lanthanum cobalt boride (La$_{3}$Co$_{13}$B$_{2}$) (P6/mmm, #191); PBE; magnetic moment: 0.72 μB/atom
Ga$_{2}$PAs (P3m1, #156), P3m1 configuration, 33% heteroatomic pairs; r2SCAN; volume: 21.5 Å³/atom
hafnium titanium niobium nitride (HfTi$_{2}$Nb$_{2}$N$_{5}$) (R3m, #160), uniaxial strain ε = +1% along [0001]; MACE-MPA-0 (machine-learned potential); volume: 10.6 Å³/atom
Cd$_{2}$SeTe (P3m1, #156), (0001) biaxial strain, ε = -0.8%; HSE06; theoretical band gap: 1.13 eV
tetragonal WSi2 (I4/mmm); r2SCAN; density of states within about 0.2 eV of the Fermi level: 0.069 states/eV per atom; energy relative to the P6222 structure: -73.27 meV/atom
InSb (F-43m), on the lattice of GaSb; PBE (remark: without LO-TO splitting); highest zone-center phonon: 213 cm-1 [lab value: unstrained InSb (zinc blende, F-43m): highest zone-centre phonon 180 cm⁻¹ (Raman spectroscopy)]
GdPdGa intermetallic (Pbcm, #57); PBE+U; formation energy: -0.78 eV/atom
lead mercury iodide (PbHgI$_{4}$) (P3m1, #156); optB88-vdW+U; electron effective mass: 0.57 m_e
Ge2SbAsTe5 (P3m1), -0.5% biaxial strain in the (0001) plane; PBEsol; theoretical band gap: 0.00 eV
fluorite ThO$_{2}$, +2% biaxial (001) strain at constant perpendicular cell length; PBEsol; static dielectric constant: 23.1 [lab value: unstrained ThO2 (Fm-3m): static permittivity 18.9 (298 K)]
LuSBr (Pmmn, #59); vdW-DF-cx; theoretical smallest direct gap: 2.489 eV
InGaSc2N4 (P3m1); PET-OMAD-S (machine-learned potential) (remark: without LO-TO splitting); highest zone-center phonon: 650 cm-1
B$_{3}$N$_{2}$As (C2/m, #12); rev-vdW-DF2; density: 3.789 g/cm³; mean distance to the nearest neighbour: 1.580 Å; lattice constant a: 12.50 Å; lattice constant b: 2.575 Å; lattice constant c: 8.518 Å; β of the conventional cell: 120.0 °
mercury zinc sulfide (HgZn$_{3}$S$_{4}$) (P3m1, #156); LDA; hole mass (harmonic mean over directions): 0.364 m_e
WZ AlAs; PBEsol; formation energy: -0.43 eV/atom [lab value: AlAs (F-43m): formation enthalpy -116.3 kJ/mol (298.15 K)]
Al$_{2}$AsSb (P3m1, #156); PBE; density: 3.882 g/cm³; mean distance to the nearest neighbour: 2.545 Å; lattice constant a: 4.219 Å; lattice constant c: 6.955 Å; mean distance from the Al site to its 4 nearest neighbours: 2.594 Å
wurtzite ZnO (P63mc), -1% uniaxial strain along [0001]; PBE0@PBE; theoretical band gap: 3.19 eV [lab value: unstrained ZnO (wurtzite, P63mc): band gap 3.37 eV (bulk)]
Ga$_{5}$In$_{3}$Te$_{3}$Se$_{5}$ (P3m1, #156), (11-20) biaxial strain, ε = +1.6%; PBE+D3(BJ); lattice constant a: 4.020 Å; lattice constant c: 33.45 Å; density: 5.279 g/cm³; mean distance to the nearest neighbour: 2.595 Å; shortest distance from Se to its first shell of neighbours: 2.539 Å; longest distance from Se to its first shell of neighbours: 2.665 Å
WSTe (P-6m2), at 6 GPa; PBE+D3(BJ); volume: 18.8 Å³/atom
InSc$_{4}$B$_{2}$N$_{7}$ (Cm, #8), (001) biaxial strain, ε = -1%; SevenNet-0 (machine-learned potential); volume: 11.9 Å³/atom
AlGaAsSb (R3m, #160), (10-10) biaxial strain, ε = +2%; PET-MAD-S 1.6 (machine-learned potential) (remark: without LO-TO splitting); highest zone-center phonon: 319 cm-1
HfSi$_{3}$O$_{8}$ (C2, #5), under 9 GPa pressure; HSE06@PBE; theoretical band gap: 5.92 eV
CsRbTiCl6 (F-43m), on the lattice of CsRbZrCl6; PBE (remark: without LO-TO splitting); highest zone-center phonon: 311 cm-1
BaTiO3 (Pm-3m), on the lattice of BaZrO3; GW (G₀W₀@PBEsol); theoretical smallest direct gap: 2.825 eV [lab value: unstrained BaTiO3 (Pm-3m): band gap 3.41 eV (thermal gap from high-temperature equilibrium conductivity (above 600 C), conductivity minimum vs PO2)]
CuAlH4 (Cmmm); LDA; volume: 7.8 Å³/atom
BN (Fmm2, #42); GFN1-xTB (tight binding); lowest optical phonon at the zone centre (negative if imaginary): 635.3 cm⁻¹
cadmium zinc sulfide (CdZnS$_{2}$) (P6$_{3}$mc, #186), +2% biaxial (10-10) strain at constant perpendicular cell length; MACE-MPA-0+D3(BJ) (machine-learned potential); energy relative to the unstrained cell: 8.141 meV/atom; mean in-plane stress, positive in tension: 2.782 GPa
InGa3N3Sb (P3m1), +2% biaxial strain in the (0001) plane, other dimensions held; rev-vdW-DF2; density of states within about 0.2 eV of the Fermi level: 0.153 states/eV per atom; energy relative to the unstrained cell: 10.80 meV/atom; mean in-plane stress, positive in tension: 5.301 GPa
Mo$_{4}$S$_{6}$TeSe, 2D sheet, +1.5% equibiaxial in-plane strain; PBEsol; mean distance to the nearest neighbour: 2.434 Å; height between the outermost atoms: 3.454 Å; shortest distance from S to its first shell of neighbours: 2.393 Å; longest distance from S to its first shell of neighbours: 2.414 Å
Cd4HgSe5 (I-4m2); rSCAN; formation energy: -0.64 eV/atom
rocksalt VC (Fm-3m, #225); PBE; volume: 9.0 Å³/atom [lab value: volume 9.14 Å³/atom (diffraction)]
L10 PtNi (P4/mmm); r2SCAN; density of states within about 0.2 eV of the Fermi level: 1.775 states/eV per atom